C6H14Cl4N2Pd (P-1): calculated and measured properties

Volume: calculated: r2SCAN+rVV10 10.3 Å³/atom | experiment: 10.79 Å³/atom (293 K, diffraction)